DFT results

compound  symmetry  case  theory  result  lab value
3R-LaCuO2  -  neutral vacancy on the La sublattice (VLa), supercell size: 32 atoms  PBEsol  net spin moment of the cell 2.999 μB; largest spin moment on one atom 0.202 μB  -
SnSi5C6  Cm  Bi-on-Sn substitution (BiSn), 1 out of 4  PBE  theoretical widest gap near the Fermi level 1.341 eV; theoretical gap between filled and empty levels 0.000 eV  -
(11-20) rhombohedral LAO surface  -  10.7 Å thick  r2SCAN+D3(BJ)-ATM  theoretical smallest direct gap 4.273 eV  bulk LaAlO3 (R-3c): band gap 5.6 eV (single crystal, optical measurement)
stishovite (silica)  -  (0 0 1) surface, 5.4 Å thick  PBEsol  mean distance to the nearest neighbour 1.675 Å; distance between the film's outermost nuclei 6.069 Å; shortest distance between two atoms 1.675 Å  -